First-principles data

| Crystal | Space group | Functional | Remark | Result | observed |
|---|---|---|---|---|---|
| ordered In0.5Ga0.25Al0.25Sb | No. 160 | SevenNet-0+D3(BJ) (machine-learned potential) | - | C44 12.28 GPa; ν (Hill average) 0.372; empirically estimated Vickers hardness 1.889 GPa; polycrystalline longitudinal sound velocity 3.409 km/s; transverse sound velocity v_t of the polycrystalline aggregate 1.539 km/s; elastic-constant Debye temperature T_D 162.8 K | - |
| V3PdZn8 | No. 123 | MACE-MPA-0 (machine-learned potential) | not the ground state | C44 86.13 GPa | - |
| ordered In0.2Ga0.4Al0.4P | No. 160 | PET-OMat-S (machine-learned potential) | - | C44 38.87 GPa; ν (Hill average) 0.254; empirically estimated Vickers hardness 6.584 GPa; polycrystalline longitudinal sound velocity 6.142 km/s; transverse sound velocity v_t of the polycrystalline aggregate 3.526 km/s; elastic-constant Debye temperature T_D 416.6 K | - |
| ordered Al0.5In0.5 | No. 123 | PET-OMat-S (machine-learned potential) | doubtful: it relaxed to a cell whose proportions differ from the given one's by over 8% | C44 2.23 GPa; ν (Hill average) 0.451; polycrystalline longitudinal sound velocity 3.186 km/s; transverse sound velocity v_t of the polycrystalline aggregate 0.949 km/s; elastic-constant Debye temperature T_D 114.8 K | - |
| ordered Mg1.5Zn0.5GeO4 | No. 166 | MACE-MPA-0 (machine-learned potential) | - | C44 79.22 GPa; ν (Hill average) 0.272; polycrystalline longitudinal sound velocity 7.671 km/s; transverse sound velocity v_t of the polycrystalline aggregate 4.291 km/s; elastic-constant Debye temperature T_D 647.1 K | - |
| NiAs2O6 | No. 162 | PET-OMat-S (machine-learned potential) | - | C44 52.23 GPa; ν (Hill average) 0.273; polycrystalline longitudinal sound velocity 6.705 km/s; transverse sound velocity v_t of the polycrystalline aggregate 3.746 km/s; elastic-constant Debye temperature T_D 572.1 K | - |
| CdTiO2Te | No. 123 | MACE-MPA-0 (machine-learned potential) | - | C44 15.23 GPa; ν (Hill average) 0.294 | - |
| omega-phase titanium | - | PET-OMat-S (machine-learned potential) | - | C44 49.07 GPa; ν (Hill average) 0.252; polycrystalline longitudinal sound velocity 6.400 km/s; transverse sound velocity v_t of the polycrystalline aggregate 3.685 km/s; elastic-constant Debye temperature T_D 472.4 K | C44 = 70.5 GPa (300 K, measured polycrystal stiffness); Ti (P63/mmc): longitudinal speed of sound = 6260 m/s (293 K), transverse speed of sound = 3.12 km/s (at room temperature); Ti (hcp, P63/mmc): Poisson's ratio = 0.34; Ti (phase not stated): Debye temperature = 420 K (low temperature limit) |